Simulation summary

[r2SCAN] ScUS3 (Cmcm): magnetization M = 0.0 μB per atom
[revTPSS] ZrGa3 (Pm-3m): V/N = 17 A^3/atom; vs experiment: ZrGa3 (I4/mmm): volume = 17.21 Å³/atom (diffraction)
[r2SCAN+U] Lu2Co(SO4)2(TeO3)2 (P-1), neutral V(O): change in net magnetic moment per vacancy = 0.00 μ_B
[HSE06] Ba2Cd2As2S (R-3m): calculated energy band gap = 1.4 eV